First-principles data

| crystal | space group | system | measured | functional | calculated electronic band gap [eV] |
|---|---|---|---|---|---|
| GeTeI | P-1, #2 | - | - | HSE06+D3(BJ) | 0.63 |
| MgCdSeS | Cc, #9 | - | - | HSE | 2.83 |
| Cs2CuAuBr6 | I4/mmm, #139 | on the lattice of Cs2CuAuI6 | - | r²SCAN | 0.93 |
| MgAgS2O6 | C2/m, #12 | - | - | GGA-PBEsol | 0.00 |
| Hf6CuAg5 | Cmm2 | - | - | HSE | 0.00 |
| MoW3O12 | Pm | +1.6% biaxial strain in the (001) plane | - | optB86b-vdW | 0.74 |
| ZrNiCuSi2 | I-4m2, #119 | +2.4% uniaxial strain along [100] | - | SOGGA | 0.00 |
| LuAuOS | Cmme, #67 | - | - | TASK | 1.10 |
| columbium (Nb) | Fddd, #70 | at 9 GPa | Nb (Im-3m) at ambient pressure: band gap = 0 eV (a metal, no gap) | HSE | 0.00 |
| CsNaHgTe2 | I-4m2, #119 | - | - | HSE | 1.14 |
| Rb2NaInCl6 | Fm-3m | - | - | GW (G0W0 from HSE06) | 6.45 |
| In3GaSeS3 | Pm, #6 | -3% biaxial strain in the (001) plane, other dimensions held | - | HSE | 2.40 |
| Sc2HfInC | P4/mmm | +1.5% uniaxial strain along [110] | - | r²SCAN | 0.00 |
| Li3TaTe4 | P-43m, #215 | - | - | DFT-LDA | 1.78 |
| Mg2ZnC3N6 | C2/m | at 16 GPa | - | HSE | 4.56 |
| WSSe | R3m, #160 | +1% biaxial strain in the (0001) plane | WSSe (R3m): optical gap = 1.84 eV (film, 1 layer, photoluminescence band centre) | DFT-LDA | 0.76 |